Compound  Symmetry  System  Method  Remark  Result  experiment
Ti2Se3  No. 167  (11-20) slab, 12.5 Å slab  DFT-PBEsol  -  vacuum work function 4.76 eV  -
SrCaCu2As2  P-3m1  Si substituting for As, 1 in 8  r²SCAN+D3(BJ)-ATM  -  substitutional energy 1.48 eV  -
β-SeO2  Pmc21  Fe substituting for Se (site 1 of 2), 6.25% Fe  DFT (LDA)  -  total spin magnetic moment of the cell 4 μ_B; maximum site-projected spin moment 2.911 μ_B  -
HgZnSe2  No. 33  (1 0 0) slab, 10.7 Å slab  BLYP+D3  doubtful: it includes the strain energy of another functional's geometry  surface energy γ 0.49 J/m^2  -
Rh2CuGe  No. 225  neutral interstitial nitrogen atom (N_i), 32-site supercell, all Δμ = 0 relative to the elemental phases  OFR2  doubtful: it includes the strain energy of another functional's geometry  E_form 2.67 eV  -
TaCuGe  No. 62  neutral antisite tantalum on the copper sublattice (TaCu), cell size N_atoms = 24  DFT-PBEsol  -  D(E) averaged from about 0.4 eV below to about 0.4 eV above EF 0.382 states/eV per atom  -
FeCo11Ni3Cu3  No. 157  intermediate defect pair  EAM (force field)  -  pair interaction energy E_int (negative values indicate attraction) -0.009 eV  -
Y6ScGaN8  No. 10  neutral nitrogen self-interstitial (N_i), 32-site supercell, all Δμ = 0 relative to the elemental phases  hybrid DFT (HSE06)  doubtful: it includes the strain energy of another functional's geometry  E_form 2.10 eV  -
CoNi3Cu2  No. 164  -  DFT (r2SCAN)  -  V/N 10.9 Å³/atom  -
AgHg2InS4  No. 8  (0 1 0) slab, 8.2 Å slab  HSEsol  -  theoretical lowest direct bandgap 2.110 eV  -
LiSnPbCl5  P1  -  DFT-PBEsol  doubtful: the cell and its end members may not have kept one structure  ΔH_mix relative to LiSn2Cl5 (P1) and LiPb2Cl5 (P1) -0.257 meV per atom  -
CdZn2S3  No. 186  substitutional aluminum on the zinc site (AlZn) (site 2 of 2), sublattice concentration 1/16  PET-OMat-S (machine-learned potential)  -  substitutional energy -0.08 eV  -
zincblende mercury telluride  -  substitutional zirconium on the mercury site (ZrHg), sublattice concentration 1/16  DFT (r2SCAN)  -  lattice constant a 6.591 Å; average of the 4 shortest interatomic distances from the doping site 2.825 Å; volumetric strain based on volume per atom 0.749 %  -
In6As5Sb  P-1  neutral In-on-As antisite (site 2 of 3), 24-atom cell  DFT-PBEsol  -  D(E) averaged from about 0.4 eV below to about 0.4 eV above EF 0.435 states/eV per atom  -
PtAg2Cu3  Pmmm  Cd substituting for Ag, 1 in 12  WC  doubtful: it includes the strain energy of another functional's geometry  substitutional energy -0.51 eV  -
phenacite-type germanium nitride  -  substitutional manganese on the germanium site (MnGe), sublattice concentration 1/18  MACE-MPA-0 (machine-learned potential)  -  substitutional energy 0.98 eV  -
Ag2PdO2  No. 12  neutral oxygen vacancy (VO), cell size N_atoms = 35  RS-DDH  -  theoretical max. energy gap near EF 1.155 eV; theoretical energy separation between the highest filled and lowest empty states 1.155 eV  -
Ta5MoC5  No. 1  -  PET-MAD-S 1.6 (machine-learned potential)  -  bulk modulus 206 GPa  -
Zr4CN3  P-1  -  BEEF-vdW  -  D(E) averaged from about 0.4 eV below to about 0.4 eV above EF 0.300 states/eV per atom  -
V5Se4  No. 87  -  PBEsol+DMFT  -  largest lasting magnetic moment of any d shell in the paramagnetic regime 0.379 μ_B; instantaneous d-shell moment (maximum over sites) 1.938 μ_B; effective mass enhancement 1.419  -
SrRh2P2  No. 139  -  DFT (r2SCAN)  -  lattice constant a 3.929 Å; cell parameter along the c axis 11.95 Å  a = 3.937, c = 11.715 Å (single crystal, 297.9 K, single-crystal X-ray diffraction)
Pd12In3Sb  No. 123  neutral palladium vacancy (VPd) (site 5 of 5), cell size N_atoms = 32  HISS  -  D(E) averaged from about 0.4 eV below to about 0.4 eV above EF 0.318 states/eV per atom  -
MgTl2Cl4  No. 12  (1 1 0) slab, 10.8 Å slab  vdW-DF-C09  -  EA 2.44 eV  -
Fe4Al3  No. 139  (0 0 1) slab, 9.8 Å slab  MEAM (force field)  -  surface energy γ 1.36 J/m^2  -
BaPb2C2O6F2  No. 166  -  DFT-PBEsol  doubtful: it includes the strain energy of another functional's geometry  E_form -2.06 eV atom⁻¹  -
PdIn  No. 221  substitutional beryllium on the palladium site (BePd), sublattice concentration 1/16  DFT (r2SCAN)  -  lattice constant a 3.264 Å; average of the 8 shortest interatomic distances from the doping site 2.823 Å; volumetric strain based on volume per atom -0.303 %  -
Ta2Ge  No. 62  (1 0 0) slab, 10.2 Å slab  r²SCAN+SOC  -  vacuum work function 3.66 eV  -
Ni4CuAuAl10  No. 5  -  DFT (LDA)  doubtful: it includes the strain energy of another functional's geometry  E_form -0.31 eV atom⁻¹  -
Ag2HgSiS4  No. 31  substitutional gold on the mercury site (AuHg), sublattice concentration 1/4  DFT-PBEsol  -  substitutional energy 1.05 eV  -
Sc3PtGa5  No. 189  (10-10) slab, 17.2 Å slab  DFT (r2SCAN)  -  surface energy γ 1.58 J/m^2  -
Pb3SnSe2Te2  Cm  -  DFT (LDA)  doubtful  directionally averaged hole effective mass (harmonic mean) 0.194 m_0  -
Al5Si  No. 189  (10-10) slab, 4.2 Å slab  hybrid DFT (HSE06)  -  theoretical energy gap 0.00 eV  -